1. La2PdZnO6 (space group R-3): SCAN+rVV10 formation energy per atom -2.57 eV atom⁻¹
2. InSbSe3 (space group P3m1): RPA@r2SCAN formation energy per atom -0.44 eV atom⁻¹
3. Ca3In2O6 (space group I4/mmm): DFT (LDA) (remark: doubtful: it includes the strain energy of another functional's geometry) formation energy per atom -2.44 eV atom⁻¹
4. SnAl2GeP4 (space group Amm2), 100% unlike-species pairs, Amm2 ordering: PET-MAD-S 1.6 (machine-learned potential) formation energy per atom -0.23 eV atom⁻¹
5. lanthanum diantimonide (space group P4/nmm): DFT (r2SCAN) formation energy per atom -0.89 eV atom⁻¹ [measured: LaSb2 (Cmce): formation enthalpy -276 kJ/mol (300 K, direct-reaction isoperibol calorimetry)]
6. In5PSb4 (space group R3m): PET-OMat-S (machine-learned potential) formation energy per atom -0.10 eV atom⁻¹
7. CaMgPt4 (space group F-43m): DFT-PBEsol formation energy per atom -0.73 eV atom⁻¹
8. Cd2SeTe (space group P3m1): DFT-PBEsol formation energy per atom -0.46 eV atom⁻¹